| formula | symmetry | system | functional | remark | computed band gap [eV] | expt. |
|---|---|---|---|---|---|---|
| monoclinic GeSiN2O | Cm, monoclinic | under uniaxial strain of +2.4% in the [001] direction, other dimensions fixed | HSE06@PBE | - | 4.94 | - |
| trigonal Y5AsSe3Te3 | P3m1, trigonal | - | PBE+D3(BJ) | - | 0.00 | - |
| W2Mo2SSe7 | P3m1 | - | PBE0@PBE | - | 1.68 | - |
| LiCaCrF6 | P-31c | no spin | DFT-PBE | - | 0.00 | - |
| monoclinic silicon diphosphate | P2_1/c, monoclinic | - | SCAN | - | 6.04 | - |
| B1 zinc monoxide | - | - | HSE06@PBE | - | 2.44 | ZnO (phase not stated): band gap 3.2 eV (near room temperature) |
| rhombohedral Ag2HN | R3m, rhombohedral | - | DFT-PBEsol | - | 0.00 | - |
| MgSr2TeO6 | P4/mmm | - | HSE03 | - | 0.15 | - |
| tetragonal Sn3Zn3As4 | P-42m, tetragonal | under 0.5 GPa | DFT-PBE | - | 0.00 | - |
| monoclinic antimony(III) bromide | C2/m, monoclinic | under uniaxial strain of -2.4% in the [100] direction, other dimensions fixed | PBE+D3(BJ) | - | 2.16 | - |
| α-caesium lead triiodide | - | - | GW (G0W0 from PBE) | - | 2.18 | - |
| trigonal ordered AlP0.5As0.5 | P3m1, trigonal | biaxially strained by -4.5% in the (11-20) plane | HSE06@PBE | - | 1.37 | - |
| AlNbO4 | P-1 | - | DFT-PBEsol | - | 2.73 | - |
| monoclinic Al6PAs3Sb2 | Cm, monoclinic | under 8 GPa | DFT (LDA) | - | 0.48 | - |
| NaMgF3 | Pnma | - | HSE03 | - | 8.97 | - |
| tetragonal K2HgO2 | I4/mmm, tetragonal | biaxially strained by -3% in the (110) plane | HSE06@PBE | - | 3.50 | - |
| hexagonal LaInGa | P-6m2, hexagonal | biaxially strained by +1.5% in the (10-10) plane | DFT-PBE | - | 0.00 | - |
| orthorhombic ordered Hg0.5Mg0.5Se0.5Te0.5 | Pmm2, orthorhombic | - | PBE+D3(BJ) | - | 0.67 | - |
| tetragonal Co2ZrSn2 | I4/mmm, tetragonal | - | AM05 | - | 0.00 | - |
| CoNi2B3 | Cmcm | - | DFT-PBEsol | - | 0.00 | - |
| orthorhombic strontium tin oxide | Imma, orthorhombic | ε_biax = -4.5% in the (001) plane, all other strains zero | HSE06@PBE | - | 4.38 | unstrained SrSnO3 (Pnma): band gap 3.9 eV (powder, 295 K, UV-Vis-NIR reflectance) |
| Ga2SeS | P3m1 | P3m1 order with 33% unlike pairs | HSE06@PBE | - | 1.87 | - |
| GeSb2S4 | - | free-standing 2D crystal | hybrid DFT (HSE06) | doubtful: the step to a band edge, which was taken from another method's bands, may not hold here | 0.35 | - |
| ordered Sn0.5Si0.5SSe | - | free-standing 2D crystal | hybrid DFT (HSE06) | - | 0.95 | - |
| monoclinic Li2P3 | C2/m, monoclinic | under 1.5 GPa | hybrid DFT (HSE06) | - | 1.46 | - |
| hexagonal MoSSe | P-6m2, hexagonal | under uniaxial strain of +1% in the [0001] direction, other dimensions fixed | PBE+D3(BJ) | - | 0.70 | MoSSe (P3m1): optical gap 1.68 eV (film, 1 layer, photoluminescence) |
| monoclinic ordered Ge0.5Si2.5N4 | Pm, monoclinic | biaxially strained by +0.75% in the (001) plane | DFT (r2SCAN) | - | 4.34 | - |
| trigonal ordered Sn0.375Ge0.625 | P3m1, trigonal | ε_biax = +1% in the (0001) plane, all other strains zero | PBEsol0 | doubtful: the step to a band edge, which was taken from another method's bands, may not hold here | 0.18 | - |
| 51R-SiC | R3m | - | GFN1-xTB (tight binding) | - | 2.27 | SiC (4H, P63mc): band gap 3.25 eV (indirect) |
| monoclinic TiRu3O8 | P2/m, monoclinic | - | hybrid DFT (HSE06) | - | 0.00 | - |
| Mn6RuPdN2 | P4/mmm | -0.75% biaxial strain in the (001) plane | DFT-PBE | doubtful | 0.00 | - |
| trigonal NbWS3Te | P3m1, trigonal | biaxially strained by +0.8% in the (0001) plane | DFT (LDA) | - | 0.00 | - |